Within r2SCAN+D3(BJ), InAt₃ in C2/m, No. 12 is found to have a lattice constant a of 7.481 Å, a b-axis lattice constant of 12.96 Å, a cell length c of 7.488 Å, a density ρ of 7.191 g/cm^3, a mean nearest-neighbor separation of 3.028 Å and a conventional unit cell angle β of 108.7 °.
In₂GaAlN₄ (indium gallium aluminum nitride) in P3m1, No. 156 was studied in WC, where its V/N equals 13.4 A^3/atom.
Within PET-OMAD-S+D3(BJ) (machine-learned potential), Mg2SnGeN4 in Pc is found to have a GH of 70.03 GPa, a VRH Young's modulus of 180.9 GPa, a max. Γ phonon freq. (computed cell) of 723.6 cm^-1, an excess enthalpy over a mechanical mixture of Pna21 MgGeN₂ and Pna21 MgSnN₂ of 3.581 meV/atom, a polycrystalline Poisson's ratio ν (Hill average) of 0.292 and an aggregate compressional wave velocity VP of 6.981 km/s.
Within DFT-HSE06, Y₃AlN₄ (yttrium aluminum nitride) in R3̄m, No. 166 is found to have a calculated E_gap of 1.34 eV.
SnPtS₃Se in C2/m, No. 12 was studied in PET-OMAD-S (machine-learned potential), where its V/N equals 22.5 A^3/atom.
Ba₂ZnWO₆ (barium zinc tungstate) in Fm3̄m, No. 225 (+1.2% (110) biaxial strain) was studied in DFT-HSE06, where its calculated E_gap equals 4.53 eV.
Within DFT-PBEsol, Mg₅CdS₃Se₃ in Pmm2, No. 25 is found to have a heat of formation of -1.22 eV atom⁻¹.
Sr₄AsBiO in I4mm, No. 107 was studied in DFT-r2SCAN, where its conduction-band effective mass equals 0.26 m_e.
Sr₆SnGeNF in F4̄3m, No. 216 was studied in SevenNet-0+D3(BJ) (machine-learned potential), where its V/N equals 27.3 A^3/atom.
Zn₆S₂Te₃Se in P1, No. 1 was studied in DFT-PBEsol, where its hole effective mass mh* harmonically averaged over directions equals 0.255 m_e, its GH equals 27.85 GPa, its VRH Young's modulus equals 72.39 GPa, its polycrystalline Poisson's ratio ν (Hill average) equals 0.300 and its aggregate compressional wave velocity VP equals 4.269 km/s.
As measured, ZnTe (F-43m) has a volume of 28.22 Å³/atom (diffraction). ZnTe (zinc telluride) was studied in SOGGA, where its V/N equals 27.6 A^3/atom.
Within HSE06+D3, CO2 in Pa-3 (at 2 GPa) is found to have a calculated E_gap of 8.79 eV.
intermetallic Ru₃Ir in P6̄m2, No. 187 was studied in DFT (LDA), where its V/N equals 13.2 A^3/atom.
TaMoVCrC₂ in P4mm, No. 99 (under uniaxial strain of +2% in the [110] direction) was studied in DFT-r2SCAN, where its V/N equals 11.6 A^3/atom.
LiBeAs in P63/mmc was studied in PET-OMat-S (machine-learned potential) (remark: without LO-TO splitting), where its ω_max(Γ) equals 456 cm^-1.
Within DFT-PBEsol, intermetallic RhAl₃ in Pm3̄m, No. 221 is found to have a V/N of 14.2 A^3/atom.
Within PET-MAD-S 1.6 (machine-learned potential), intermetallic ScRhAu₂ in P4/mmm, No. 123 (under uniaxial strain of +3% in the [110] direction) is found to have a V/N of 16.8 A^3/atom.
Ga₃AlAs₃Sb in R3m, No. 160 was studied in PET-OMat-S+D3(BJ) (machine-learned potential), where its V/N equals 24.3 A^3/atom.
MgBeSn₂As₄ (magnesium beryllium tin arsenide) in I4̄, No. 82 was studied in rVV10, where its V/N equals 26.0 A^3/atom.
YNiB₂ (yttrium nickel boride) in Amm2, No. 38 (at 2 gigapascals) was studied in OFR2, where its V/N equals 13.3 A^3/atom.
When unstrained Sb2Te3 (rhombohedral, R-3m) is measured, the highest zone-centre phonon is 165 cm⁻¹ (Raman spectroscopy). Within r2SCAN+D3(BJ), rhombohedral antimony telluride (under uniaxial strain of -1.6% in the [11̄00] direction) (remark: without LO-TO splitting) is found to have an ω_max(Γ) of 176 cm^-1.
Sr₂SnI₆ (strontium tin iodide) in C2/m, No. 12 (-1.5% (001) biaxial strain) was studied in PET-OMat-S+D3(BJ) (machine-learned potential) (remark: without LO-TO splitting), where its ω_max(Γ) equals 147 cm^-1.
Ta2CSe2 in R-3m was studied in r2SCAN+D3(BJ) (remark: without LO-TO splitting), where its ω_max(Γ) equals 583 cm^-1.
Within DFT-PBEsol, intermetallic Ta₃W in P4/mmm, No. 123 is found to have a V/N of 17.1 A^3/atom.